Formula & Symmetry & Case & Theory & Result & measured \\
\hline
Zn3HgW2O8 & P1 & +2.4% uniaxial strain along [001] & HSE06 & calculated band gap 2.07 eV & - \\
akimotoite (MgSiO$_{3}$) & - & uniaxial strain ε = +4.5% along [0001] & PBEsol+D3(BJ) & calculated band gap 5.63 eV & unstrained MgSiO3 (enstatite, Pbca): band gap = 8.8 eV (300 K, normal-incidence specular reflectance) \\
RhCu$_{3}$ & No. 65 & - & PBEsol & resistivity at 300 K 8.0 μΩ cm & - \\
Cu3Au-type Ni$_{3}$In & - & uniaxial strain ε = +2.4% along [001] & PBEsol+DMFT & largest lasting moment of a d shell in the paramagnet 0.211 μB; largest instantaneous moment of a d shell 1.004 μB; mass enhancement of the quasiparticles 1.915 & - \\
Ag$_{2}$ZnSiO$_{4}$ & No. 7 & uniaxial strain ε = -1% along [001] & PET-MAD-S 1.6 (machine-learned potential) & volume 13.0 Å³ per atom & unstrained Ag2ZnSiO4 (Pc): volume = 12.98 Å³/atom (diffraction) \\
TiRuAuPt & No. 47 & keeping the TiRuIrPt lattice & TPSS & density of states within about 0.2 eV of the Fermi level 0.657 states/eV per atom; mean Fermi velocity 3.430 10⁵ m/s & - \\
BaBiO$_{2}$I & No. 107 & - & r2SCAN & mean electron effective mass 0.62 electron masses & - \\
MoTaAlC & P-6m2 & - & MACE-MPA-0 (machine-learned potential) & lowest optical phonon at the zone centre (negative if imaginary) 62.04 cm⁻¹ & - \\